| Crystal | Symmetry | System | Method | Result | measured |
|---|---|---|---|---|---|
| W | Im-3m | - | rev-vdW-DF2 | volume per atom 16 Å³ per atom | volume = 15.85 Å³/atom (298 K, diffraction) |
| ordered InAs0.75Sb0.25 | R3m | -1.5% biaxial strain in the (0001) plane, other dimensions held | PBEsol0 | calculated minimum direct band gap 0.306 eV | - |
| In2 Mg1 Se2 Te2 | P1 | - | DFT-r2SCAN | heat of formation -0.8 eV atom⁻¹ | - |
| ordered Mg0.5Hg0.5S0.75Te0.25 | Cmmm | - | PET-OMat-S (machine-learned potential) | heat of formation -0.5 eV atom⁻¹ | - |
| YNiCdSi2 | I-4m2 | - | mBEEF | electronic density of states near the Fermi level (within about 0.2 eV) 0.226 states/eV per atom | - |
| Cu2CdI4 | P-42m | - | PET-OMat-S (machine-learned potential) | K_0 21 GPa | - |
| ordered GeS0.4Te0.6 | Cm | - | DFT-PBEsol | volume per atom 23 Å³ per atom | - |
| vanadium monophosphide | P-6m2 | - | DFT-r2SCAN | heat of formation -0.9 eV atom⁻¹ | VP (P63/mmc): formation enthalpy = -255.2 kJ/mol, or -1.322 eV/atom (298 K, relative to red phosphorus) |
| Na2 O6 Sn1 Te1 | R3 | - | DFT-PBEsol | calculated minimum direct band gap 2.705 eV | - |
| Ir1 La1 Sc1 Sr2 | P4/mmm | - | DFT-HSE06 | electronic density of states near the Fermi level (within about 0.2 eV) 0.867 states/eV per atom; Hill shear modulus 17.97 GPa; polycrystalline Young's modulus (Hill) 46.32 GPa; stiffness matrix element C11 64.10 GPa; stiffness matrix element C12 12.14 GPa; stiffness matrix element C13 21.79 GPa | - |
| Bi2 O7 Te2 | C2/m | +2% uniaxial strain along [100] | optB86b-vdW | E(ε) − E(0) 2.427 meV atom⁻¹; σ_uniaxial (tensile > 0) 2.510 GPa | - |
| Al3 B1 Ga1 P5 | R3m | - | DFT (LDA) | harmonic mean of the directional hole effective masses 0.302 m_0 | - |